DFT results

HfZr3Sb2P2 in P3m1 by HSE06 → electronic DOS in a window of about ±0.4 eV centered on the Fermi energy 0.229 states/eV per atom
MoN (molybdenum mononitride) in P6_3/mmc, neutral Mo-site vacancy (VMo) (site 1 of 2), 32-atom supercell by PBEsol → electronic DOS in a window of about ±0.4 eV centered on the Fermi energy 0.385 states/eV per atom
Ta5NbC6 in P-3m1, Nb-site Hf (HfNb), substitution level 1/4 by HSE06 → electronic DOS in a window of about ±0.4 eV centered on the Fermi energy 0.245 states/eV per atom
Ba2GeTe5 in Cm, neutral Te-site vacancy (VTe) (site 3 of 4), 32-atom supercell by vdW-DF → electronic DOS in a window of about ±0.4 eV centered on the Fermi energy 0.126 states/eV per atom
Sc4AuSeS2 in P2/m, neutral Se-on-S antisite (site 1 of 2), 32-atom cell by PBEsol → electronic DOS in a window of about ±0.4 eV centered on the Fermi energy 0.582 states/eV per atom
L21 MnCo2Ge by WC → electronic DOS in a window of about ±0.4 eV centered on the Fermi energy 0.406 states/eV per atom, spin polarisation in the vicinity of the Fermi level 61.52 %, highest spin moment of any atom 2.920 Bohr magnetons [experimental value: ordered moment 3.25 μB (for Mn, XMCD)]
HfAuCu4 in F-43m, Hf-site Sc (ScHf), substitution level 1/4 by r²SCAN → electronic DOS in a window of about ±0.4 eV centered on the Fermi energy 0.430 states/eV per atom
V4CuNi3 in Fmm2 by N12 → electronic DOS in a window of about ±0.4 eV centered on the Fermi energy 1.189 states/eV per atom
YRhAu2 in P4/mmm by HSE06 → electronic DOS in a window of about ±0.4 eV centered on the Fermi energy 0.147 states/eV per atom
ScPt4Al3 in R-3m, neutral Pt on the Sc site (PtSc), 32-atom supercell by HSE12s → electronic DOS in a window of about ±0.4 eV centered on the Fermi energy 0.249 states/eV per atom
Ag9Cu9Al16In2 in Cm, distant dopant pair by r2SCAN+rVV10 → electronic DOS in a window of about ±0.4 eV centered on the Fermi energy 0.283 states/eV per atom
Ta2Nb3Fe in Cm by HSE06 → electronic DOS in a window of about ±0.4 eV centered on the Fermi energy 0.824 states/eV per atom, spin polarisation in the vicinity of the Fermi level -8.73 %, highest spin moment of any atom 2.932 Bohr magnetons, Ta5Fe–Nb5Fe mixing energy (C2/m endmembers as reference) 13.59 meV atom⁻¹
IrPdNi2Si2 in P4mm, Si-site Al (AlSi) (next to 1 Ir, 4 Ni and 4 Pd), substitution level 1/8 by r2SCAN+SOC → electronic DOS in a window of about ±0.4 eV centered on the Fermi energy 0.443 states/eV per atom
Hf3GaC in Cmcm, neutral Hf on the Ga site (HfGa), 30-atom supercell by SCAN+rVV10 → electronic DOS in a window of about ±0.4 eV centered on the Fermi energy 0.529 states/eV per atom
RuIr3 in P6_3/mmc, Ir-site Ni (NiIr), substitution level 1/18 by HSE06 → electronic DOS in a window of about ±0.4 eV centered on the Fermi energy 0.866 states/eV per atom
Zr2ZnO in Cmcm by HSE06 → electronic DOS in a window of about ±0.4 eV centered on the Fermi energy 0.384 states/eV per atom
Sr2MgPt4Ga3 in P-4m2, neutral Pt on the Mg site (PtMg), 40-atom supercell by r²SCAN → electronic DOS in a window of about ±0.4 eV centered on the Fermi energy 0.425 states/eV per atom
SrFeRhAs2 in I-4m2, neutral Sr vacancy, 25-atom cell by PBEsol → electronic DOS in a window of about ±0.4 eV centered on the Fermi energy 0.500 states/eV per atom
PtNiCu2 in I4/mmm by HISS (remark: doubtful: the cells may be in different spin or electronic states, so their differences needn't come from the stated change) → electronic DOS in a window of about ±0.4 eV centered on the Fermi energy 0.434 states/eV per atom
Ta2PdC in R-3m by r²SCAN → electronic DOS in a window of about ±0.4 eV centered on the Fermi energy 0.528 states/eV per atom
VFeRh14 in P4/mmm, Rh-site Au (Au_Rh) (site 4 of 5), substitution level 1/28 by r²SCAN → electronic DOS in a window of about ±0.4 eV centered on the Fermi energy 1.093 states/eV per atom, spin polarisation in the vicinity of the Fermi level 0.74 %, total spin magnetic moment of the cell 7.636 Bohr magnetons, highest spin moment of any atom 3.319 Bohr magnetons
Hf2Si in I4/mcm by AM05 → electronic DOS in a window of about ±0.4 eV centered on the Fermi energy 0.485 states/eV per atom
Rh3CoAl4 in P4/mmm by r²SCAN → electronic DOS in a window of about ±0.4 eV centered on the Fermi energy 0.253 states/eV per atom, spin polarisation in the vicinity of the Fermi level 24.92 %, highest spin moment of any atom 0.708 Bohr magnetons
Zr2In9 in P-3m1, Zr-site Ta (TaZr), substitution level 1/6 by optB88-vdW → electronic DOS in a window of about ±0.4 eV centered on the Fermi energy 0.450 states/eV per atom